Calculated properties

Within RPBE, Pt2 Si1 in I4/mmm, No. 139 is found to have a volume of 16 Å³ per atom. In experiments on it, the volume is 15.49 Å³/atom (diffraction).

Within SCAN, Se5 Th2 in Pbcn, No. 60 is found to have a volume of 24 Å³ per atom. As measured, Se5 Th2 (Pbcn) has a volume of 24.07 Å³/atom (diffraction).

calcite-type NiCO3 was studied in RPBE, where its volume equals 10 Å³ per atom. In the lab, it shows a volume of 8.98 Å³/atom (diffraction).

Within PBE0, Ag2 Mo2 O7 in P-1, No. 2 (remark: it relaxed far from the starting structure) is found to have a volume of 14 Å³ per atom. When it is measured, the volume is 13.37 Å³/atom (diffraction).

Within B3LYP, I4 Se1 Tl6 in P4/mnc, No. 128 (remark: it relaxed far from the starting structure) is found to have a volume of 48 Å³ per atom. Experiment gives it a volume of 37.04 Å³/atom (diffraction).

Within r²SCAN+D3, Se5 Sn1 Sr2 in P2_12_12, No. 18 is found to have a volume of 27 Å³ per atom. When it is measured, the volume is 26.99 Å³/atom (293 K, diffraction).

Cl4 Cs2 Hg1 in Pnma, No. 62 was studied in LAK, where its volume equals 36 Å³ per atom. When Cl4 Cs2 Hg1 (Pnma) is measured, the volume is 35.38 Å³/atom (diffraction).

Within HSE06+D3, Gd1 S3 Sc1 in Pnma, No. 62 is found to have a volume of 21 Å³ per atom. In the lab, Gd1 S3 Sc1 (Pnma) shows a volume of 21.24 Å³/atom (diffraction).